First-principles data

CH₃NH₃SnI₃ (R3m) / HSE06 / calculated bandgap 1.13 eV
LuGeCl₇ (R3̄) / HSEsol / calculated bandgap 6.04 eV
K₂LiBO₃ (C2) / HSE06 / calculated bandgap 5.53 eV
TaRhP (Pnma) / r²SCAN / calculated bandgap 0.00 eV [measured: band gap = 0 eV (C37 (Co2Si type), a metal, no gap)]
NaBe2(BO3)Cl2 (R32) / HSE06 / calculated bandgap 7.05 eV
CrVO4 (Cc) / r2SCAN+rVV10 / calculated bandgap 0.45 eV [measured: CrVO4 (orthorhombic CrVO4-type (phase III), Cmcm): band gap = 2.62 eV (powder, 300 K, optical absorption)]
LiAlV₄O₆ (P3̄1m) / r2SCAN+U / calculated bandgap 2.67 eV
K₃CuS₂ (Ibam) / HSEsol / calculated bandgap 2.96 eV
K₂Si₄S₉ (P1) / HSE06 / calculated bandgap 3.61 eV
TlAgHgTeSe (Pnma) / HSE06 / calculated bandgap 1.00 eV
TlAsO₄ (I4₁/a) / r2SCANh / calculated bandgap 1.63 eV
K₂MgSiS₄ (I4̄2m) / DD-r2SCANH / calculated bandgap 6.02 eV